First-principles data

According to DFT (PBEsol), δ-Al$_{3}$Ni$_{2}$ in No. 164 (under +1.5% shear between [1$\bar{1}$00] and [0001]) has a density of states N(E) averaged over approximately E$_{F}$ ± 0.2 eV of 0.263 states/eV per atom, a strain energy per atom of 0.856 meV per atom and a σ$_{shear}$ of 1.393 GPa.

At the r2SCAN meta-GGA level, Li$_{7}$Mg$_{5}$Ni$_{4}$Ag$_{2}$ in No. 8 shows a density of states N(E) averaged over approximately E$_{F}$ ± 0.4 eV of 0.394 states/eV per atom.

According to r2SCAN meta-GGA, Hf$_{3}$Ga$_{2}$ in No. 127 (ε$_{biax}$ = +1% in the (001) plane) has a volume per atom of 19.2 Å³ per atom.

At the WC level, Fe2Ir3 in C2/m (spins parallel) shows a density of states N(E) averaged over approximately E$_{F}$ ± 0.4 eV of 1.105 states/eV per atom, a spin polarisation near the Fermi level of -0.49 % and a largest local magnetic moment (spin contribution) of 2.422 μ_B.

According to BLYP, RuNi3Cu2 in P3m1 has a total magnetic moment per atom of 0.24 Bohr magnetons per atom.

At the PBEsol+DMFT level, CrPt4 in P-1 (-3.6% biaxial strain in the (100) plane, other dimensions held) shows a calculated band gap of 0.00 eV.

According to DFT-LDA, TaS$_{2}$ in No. 160 (pressure: 6 GPa) has a volume per atom of 16.7 Å³ per atom. Measurements on TaS2 (Fmm2) at ambient pressure find a volume of 35.06 Å³/atom (diffraction).

According to WC, MoCo2Ti in I4/mmm (at 10 GPa) has a density of states N(E) averaged over approximately E$_{F}$ ± 0.2 eV of 1.075 states/eV per atom and a mean carrier speed at the Fermi energy of 3.474 10⁵ m/s.